DFT results

Formula & Space group & System & Theory & Result & experiment \\
\hline
W2O3(PO4)2 & P42/m & - & r2SCAN+rVV10 & crystallographic density Dx 4.96 g/cm^3; ΔE vs. competing phases 28 meV per atom; atomisation energy per atom 5.99 eV/atom & - \\
cubic hafnium(IV) oxide & - & - & HSE06 & calculated minimum direct band gap 5.41 eV & HfO2 (phase not stated): smallest direct gap 5.9 eV \\
NbZrBaRbO6 & No. 216 & - & LDA & volume 13.5 Å3/atom & - \\
platinum dibismuthide & No. 157 & - & r2SCAN+D4 & ΔEf -0.22 eV/atom & - \\
Ru4PrBaSi2As2 & No. 123 & - & r2SCAN & crystallographic density Dx 7.57 g/cm^3; ΔE vs. competing phases 13 meV per atom; N(EF) 0.33 per eV per atom & - \\
Co2ZrGe & Fm-3m & - & r2SCAN & magnetic moment per atom 0.50 μB/atom & - \\
FeMn5N2 & No. 65 & - & r2SCAN & shear modulus G 90 GPa; Young's modulus of elasticity 216 GPa & - \\
V7N9 & No. 162 & - & r2SCAN & ΔEf -1.02 eV/atom & - \\
Ta2Nd3CaN6 & No. 12 & - & r2SCAN & volume 13.8 Å3/atom & - \\
ferrous telluride & No. 36 & - & r2SCAN+rVV10 & crystallographic density Dx 5.50 g/cm^3; ΔE vs. competing phases 209 meV per atom; atomisation energy per atom 3.61 eV/atom & FeTe (P4/nmm): cohesive energy 650 kJ/mol (heats of formation); FeTe (tetragonal, P4/nmm): density 6.8 g/cm³ (298 K) \\
CoTaTi (1 1 6) surface & No. 107 & - & PBEsol & specific surface energy 2.66 J m⁻² & - \\
hcp aluminium & - & - & r2SCAN & degree of elongation of the equilibrium particle shape 1.03; particle flatness (Wulff model) 1; Wulff area fraction of the main facet family 37 %; weighted surface energy γ̄ (Wulff shape) 0.89 J m⁻²; formation energy E_f of 5 nm NPs 0.154 eV/atom; sphericity (Wulff construction) 0.93 & Al (Fm-3m): mean surface energy 1.08 J/m² (polycrystal) \\
Ga3NiYCa (0 0 1) surface & No. 115 & NSP calculation & r2SCAN & work function Φ 2.54 eV & - \\
Sr2PdSe & R-3m & elements: metals & r2SCAN & formation energy of the most stable exchange antisite pair 5.16 eV & - \\
cubic scandium(III) nitride & - & - & r2SCAN+rVV10 & volume 11.3 Å3/atom & volume 10.94 Å³/atom (diffraction) \\
Al2CuRh (1 1 1) surface & No. 67 & - & r2SCAN & work function Φ 4.38 eV & - \\